PBEsol run on cubic TiMn2Sb (Fm-3m) finished: magnetization M = 0.2 μB per atom
r2SCAN run on trigonal TiSi2 (P3212), Ir replacing Ti, site fraction 1/9 finished: near-Fermi-level density of states (DOS, window half-width ≈ 0.4 eV) = 0.338 states/eV per atom
HSE06 run on hexagonal RuCo2Ni (P-6m2) finished: maximum atom-resolved spin moment = 2.140 μB
PBEsol run on TiMo2S5Se, 2D slab (remark: doubtful) finished: E_vac − E_VBM = 5.9 eV
SG4 run on tetragonal InGa2As3 (P-4m2), Si replacing Ga (site 2 of 3), site fraction 1/8 finished: calculated HOMO-LUMO energy gap ΔEHL = 0.000 eV
LDA run on hexagonal perovskite Ba5Nb4O15 (remark: doubtful: it includes the strain energy of another functional's geometry) finished: E_form = -3.5 eV atom⁻¹
HSE06 run on Cs2Rb2HgBi2 (R-3m) finished: me* = 0.24 m₀
r2SCAN run on hexagonal HfN (P63/mmc), (10-10) surface, film 10.8 angstroms in thickness finished: E_vac − EF = 3.9 eV [lab value: HfN (Fm-3m): work function = 3.7 eV]
PET-OMat-S (machine-learned potential) run on monoclinic Rh3Cu7 (C2/m) finished: mean atomic volume = 13 Å³/atom
HSE06 run on hexagonal Cs3AuO (P63/mmc) finished: mean atomic volume = 41 Å³/atom [lab value: volume = 37.49 Å³/atom (diffraction)]
PBEsol run on rhombohedral In3AlP4 (R-3m), (11-20) surface, film 7.6 angstroms in thickness finished: surface energy = 0.7 J m-2
SevenNet-l3i5 (machine-learned potential) run on rhombohedral NbCo3 (R-3m), (0001) surface, film 20.5 angstroms in thickness finished: surface energy = 1.9 J m-2
PET-OMat-S (machine-learned potential) run on orthorhombic Sn3Ge3Si4 (Imm2) finished: mean atomic volume = 26 Å³/atom
HSE06 run on Mg2Ir5ZnB2 (P4/mbm), neutral B-on-Mg antisite, 40-atom cell finished: near-Fermi-level density of states (DOS, window half-width ≈ 0.4 eV) = 0.219 states/eV per atom
PBEsol run on trigonal BaSrAg2Sb2 (P-3m1), neutral Sb-site vacancy, 24-atom host supercell (remark: doubtful: the moment doesn't fit the electron count, so bands are partly filled on this k-mesh) finished: net spin magnetization integrated over the cell = 0.552 μB, maximum atom-resolved spin moment = 0.023 μB
PBEsol+DMFT run on rhombohedral Nb2Co3Zn2 (R-3m) finished: calculated band-gap energy = 0.0 eV
MACE-MPA-0 (machine-learned potential) run on triclinic Cs2Rb2K4Pd3PtTe8 (P1) finished: B0 = 21 GPa
rVV10 run on rhombohedral HfSn2Se6 (R-3), Te replacing Se, site fraction 1/24 finished: substitutional energy = 0.4 eV
r2SCAN run on TiS2, Ta replacing Ti in a sheet, 25% Ta substitution finished: thickness t measured between outermost atomic centres = 2.885 Å, doped-site bond distance d_avg, averaged over the 6 nearest neighbours = 2.449 Å, relative variation of the area per atom = -0.611 %
PBEsol run on Hf4ZrC5 (I4/mmm), neutral Hf vacancy (site 2 of 2), 50-atom cell, from the pure elements finished: energy of formation = 9.7 eV
MACE-MPA-0 (machine-learned potential) run on rhombohedral Zr6RuIn (R-3), (10-10) surface, film 9.3 angstroms in thickness finished: surface energy = 1.6 J m-2
PBEsol run on monoclinic SrTeF6 (C2/m), (1 0 0) surface, film 4.5 angstroms in thickness finished: average distance from each atom to its closest neighbor = 2.114 Å, film thickness (nucleus to nucleus) = 4.007 Å, minimum distance between any two atoms = 2.004 Å
PBEsol run on hexagonal Mg14InBi (P-6m2), Li replacing Mg (next to 1 Bi, 1 In and 10 Mg), site fraction 1/42 finished: substitutional energy = -0.3 eV
WC run on monoclinic BaSrCa4O6 (C2/m) (remark: doubtful) finished: me* = 0.60 m₀